First-principles data

VNbTaO6 in P42nm, ↑↓↑↓ spin stacking of (001) planes; DFT-r2SCAN (remark: doubtful: the gap is so narrow that the bands may be crossed or inverted); calculated energy gap: 0.13 eV
YGa in Cmcm; DFT-PBEsol; calculated energy gap: 0.00 eV
ordered BaSe0.8Te0.2 in I4/m; GLLB-SC; calculated energy gap: 3.77 eV
TeSe3O in P1, at a pressure of 2 GPa; RS-DDH; calculated energy gap: 1.23 eV
ordered Pb3Si0.5Ge0.5O in P4/mmm, in the unit cell of Ca6SiGeO2; DFT-HSE06; calculated energy gap: 0.00 eV
TiNi5Cu2 in I4/mmm, (001) biaxial strain, ε = -0.8%; DFT-PBEsol; calculated energy gap: 0.00 eV
Pt3NiTe8 in R-3m, in the unit cell of Pt3NiSe8; OFR2; calculated energy gap: 0.00 eV
La4PTe2Se in P2/m; DFT-PBEsol; calculated energy gap: 0.00 eV
ordered Na0.5Li0.5CaBr3 in R3; vdW-DF2; calculated energy gap: 4.46 eV
C10H24N2O4 in C2/m; HSE06+D3(BJ); calculated energy gap: 5.31 eV
C16H10HgN4O2 in P-1, at a pressure of 2 GPa; HSE06+D3(BJ); calculated energy gap: 2.42 eV
AgAuCdO2 in C2/c; B1WC; calculated energy gap: 1.03 eV
NbMnAl in P63/mmc, in the ferromagnetic phase; HISS; calculated energy gap: 0.00 eV
copper aluminum ditelluride in Ama2; PBE0; calculated energy gap: 1.40 eV; vs measured: CuAlTe2 (I-42d): band gap 2.18 eV (single crystal, 80 K, absorption edge from transmission and reflection)
HfClI3 in P63mc; B1WC; calculated energy gap: 4.19 eV
C4H8I4Sn in P-421c; DD-RSH-CAM; calculated energy gap: 5.53 eV
C5H4I2OS2 in C2/c; r2SCAN+D3(BJ); calculated energy gap: 2.15 eV
Y4AuAsSe2 in P-1; DFT-r2SCAN; calculated energy gap: 0.00 eV
HfTaAg in P4/nmm; r2SCAN-L; calculated energy gap: 0.00 eV
ordered Cu2Zn0.5Hg0.5GeSSe3 in Cm, (001) biaxial strain, ε = -1.5%; SCAN0; calculated energy gap: 1.64 eV
lead tetragermanate in C2, +1.2% uniaxial strain parallel to [100]; DFT-PBEsol; calculated energy gap: 3.65 eV
ordered Sn0.5Ge0.5S0.5Se1.5 in P3m1, ε_biax = +2.4% in the (0001) plane, all other strains zero; HSE06+D3; calculated energy gap: 0.71 eV
Hf2Sn3S4Se6 in P3m1, (0001) biaxial strain, ε = +0.75%; DFT (LDA); calculated energy gap: 0.37 eV
Pb2GeMgTe4 in Cmmm, at a pressure of 2 GPa; DFT-HSE06 (remark: doubtful: the gap is so narrow that the bands may be crossed or inverted); calculated energy gap: 0.10 eV